At the HISS level, a (11-20)-oriented surface of rhombohedral BaIrNiCu [R3m, no. 160] (8.4 Å slab) shows a density of states within about 0.2 eV of the Fermi level of 0.318 states/eV per atom. According to LDA, orthorhombic Hf3Zr2TiAg6 [Cmm2, no. 35] has a density of states within about 0.4 eV of the Fermi level of 0.520 states/eV per atom and an energy of mixing from HfZrAg2 and HfTiAg2 in the P4mm structure of 8.928 meV/atom. At the r²SCAN-L level, a sheet of Te2As2Se shows an ionization potential of 4.98 eV. At the PET-OMat-S (machine-learned potential) level, a neutral aluminum antisite on the arsenic site (site 1 of 3) in rhombohedral GaAl6P4As3 [R3m, no. 160] (pure-element reservoirs, 42-atom supercell) shows a formation energy of 3.46 eV. At the r²SCAN level, B20 nickel monosilicide shows a lattice constant a of 4.465 Å, a density of 6.476 g/cm³, a mean distance to the nearest neighbour of 2.334 Å and a shortest distance between two atoms of 2.334 Å. In experiments on NiSi (B31 (MnP type), Pnma), the density is 5.86 g/cm³. According to r²SCAN, Cs2AlGaC4O12 [P-1] has a theoretical band gap of 4.83 eV. At the r²SCAN level, bromine replacing sulfur (6-fold site) in hexagonal Nb3S4 [P63/m, no. 176] (12.5% Br substitution) shows a lattice constant a of 9.882 Å, a lattice constant c of 3.387 Å, a mean distance from the doped site to its 6 nearest neighbours of 2.795 Å and a change in volume per atom of 4.998 %. According to rVV10, a neutral fluorine monovacancy in tetragonal BaAlSiF [P4/nmm, no. 129] (32 atoms/cell) has a theoretical gap between filled and empty levels of 0.000 eV. According to PBEsol, a (1 0 0)-oriented surface of tetragonal Sc2CoSi2 [P4/mbm, no. 127] (6.1 Å slab) has a surface energy of 1.94 J/m². At the PBEsol level, triclinic MoW5Fe2S8 [P1, no. 1] shows a net magnetic moment of 0.42 μB per atom. At the PBEsol level, a neutral silver monovacancy (site 3 of 3) in monoclinic Mg6Ag5Sn [C2/m, no. 12] (24 atoms/cell) shows a density of states within about 0.4 eV of the Fermi level of 0.300 states/eV per atom. According to r²SCAN, a (0 1 0)-oriented surface of monoclinic NiAgCu2Al6 [Cm, no. 8] (8.2 Å slab) has a density of states within about 0.2 eV of the Fermi level of 0.256 states/eV per atom. According to r²SCAN, hexagonal Ti3Pd2PtIn3 [P-62m, no. 189] has a volume of 17.6 Å³ per atom. At the BEEF-vdW level, vanadium replacing germanium in chalcopyrite cadmium germanium phosphide [I-42d, no. 122] (1 out of 8) shows a theoretical gap between filled and empty levels of 0.096 eV. At the WC level, the (100) surface of LaCo2B2 [I4/mmm] (7.1 Å film) (remark: doubtful: it includes the strain energy of another functional's geometry) shows a surface energy of 2.40 J/m². At the MACE-MPA-0 (machine-learned potential) level, monoclinic NbVO5 [P21/m, no. 11] shows a lowest optical phonon at the zone centre (negative if imaginary) of 58.04 cm⁻¹. At the r²SCAN level, a (0001)-oriented surface of trigonal CdSb2 [P-3m1, no. 164] (16.4 Å slab) shows a mean distance to the nearest neighbour of 2.936 Å, a distance between the film's outermost nuclei of 14.35 Å and a shortest distance between two atoms of 2.853 Å. According to MS-B86bl, the (110) surface of Mg2RhAu [P4/mmm] (6.9 Å film) has a theoretical band gap of 0.00 eV. At the optPBE-vdW level, a neutral carbon monovacancy in tetragonal Si4CGe3 [P-4m2, no. 115] (64 atoms/cell) shows a density of states within about 0.4 eV of the Fermi level of 0.146 states/eV per atom. At the r²SCAN level, orthorhombic lithium hydroxide [Ama2, no. 40] shows a volume of 7.6 Å³ per atom. Experiment gives LiOH (P4/nmm) a volume of 9.08 Å³/atom (diffraction). At the r²SCAN level, a neutral copper antisite on the aluminum site (site 1 of 6) in tetragonal Ru2Ni3CuAl6 [P4mm, no. 99] (48 atoms/cell) shows a mean outward shift of the defect site's first shell of neighbours of -0.008 Å and a largest shift of a host atom of 0.012 Å. At the PBEsol level, lithium replacing silicon (site 1 of 2) in coesite (silica) (1 out of 8) shows a net spin moment of the cell of 3 μB and a largest spin moment on one atom of 0.570 μB. At the HSE06 level, a (1 1 0)-oriented surface of tetragonal Rb3O4F [I4/mmm, no. 139] (11.4 Å slab) (remark: doubtful: it includes the strain energy of another functional's geometry) shows a surface energy of -0.06 J/m². At the AM05 level, a neutral N vacancy (next to 2 Al and 2 In) in In3AlN4 [Amm2] (32-atom cell) shows a theoretical widest gap near the Fermi level of 0.974 eV and a theoretical gap between filled and empty levels of 0.000 eV. At the vdW-DF2 level, a (0 1 0)-oriented surface of orthorhombic Bi2SSe2 [Pnma, no. 62] (8.1 Å slab) shows a theoretical smallest direct gap of 1.610 eV. According to HSE06, a (0 1 0)-oriented surface of orthorhombic In3GaP3Sb [Amm2, no. 38] (12.5 Å slab) has a surface energy of 0.73 J/m². According to GAM, cubic V3Ir [Fm-3m, no. 225] has a density of states within about 0.2 eV of the Fermi level of 0.774 states/eV per atom and a mean Fermi velocity of 2.630 10⁵ m/s. According to LDA, a (1 1 0)-oriented surface of cubic MgIrRhAl [F-43m, no. 216] (10.7 Å slab) has a work function of 4.77 eV. At the HSE06 level, Au substituting for Pt (site 2 of 2) in Pt2Cu4Al9 [R3] (1 in 4) shows a substitution energy of 2.36 eV. At the r²SCAN level, a (1 0 0)-oriented surface of tetragonal TaRh8 [I4/mmm, no. 139] (8.1 Å slab) shows a mean distance to the nearest neighbour of 2.609 Å, a distance between the film's outermost nuclei of 6.637 Å and a shortest distance between two atoms of 2.581 Å. According to HISS, tetragonal BaAg4As2 [P42/mnm, no. 136] has a density of states within about 0.4 eV of the Fermi level of 0.125 states/eV per atom. At the PBEsol level, gold replacing cadmium in monoclinic AgCdInSe3 [Cm, no. 8] (1 out of 6) (remark: doubtful) shows a substitution energy of 1.62 eV.